Simulation summary

Task: estimate the mBJ result for ferroelectric orthorhombic HfO2.
Answer: theoretical minimum direct band gap 6.188 eV
Experiment gives HfO2 (phase not stated) a smallest direct gap of 5.9 eV.

Task: estimate the HSE06@PBE result for CsAuSe (space group Cmcm, No. 63) (+3.6% uniaxial deformation along [100], cell otherwise fixed).
Answer: theoretical minimum direct band gap 2.732 eV

Task: estimate the GW (G0W0@PBE) result for Ga2AlAs3 (space group P3m1, No. 156).
Answer: theoretical minimum direct band gap 1.761 eV

Task: estimate the HSE06@PBE result for ordered Sn0.5GeSi1.5N4 (space group C2, No. 5) ((001) in-plane biaxial strain of +1%).
Answer: theoretical minimum direct band gap 3.856 eV

Q: What does DFT (PBEsol) give for Cu2InAlS4 (space group P-3m1)?
A: The theoretical minimum direct band gap is 1.159 eV.

Q: What does HSE06@PBE give for NaHZnSiO4 (space group P212121) (+2.25% biaxial strain in the (100) plane, other dimensions held)?
A: The theoretical minimum direct band gap is 5.302 eV.

Task: estimate the GW (G0W0@PBE) result for B1 LiCl (+2.4% (110) biaxial strain, out-of-plane dimension fixed).
Answer: theoretical minimum direct band gap 8.864 eV
Experiment gives unstrained LiCl (Fm-3m) a band gap of 9.5 eV (approximate, exciton absorption not clearly separated, optical absorption).

Task: estimate the DFT (PBE) result for ordered In0.5Ga1.5O3 (space group R3, No. 146) ([0001] axis strained uniaxially by +1.5%).
Answer: theoretical minimum direct band gap 2.210 eV
Experimentally, In0.5Ga1.5O3 (alloy, monoclinic beta-Ga2O3 type (dominant), C2/m) has a band gap of 4.55 eV (film).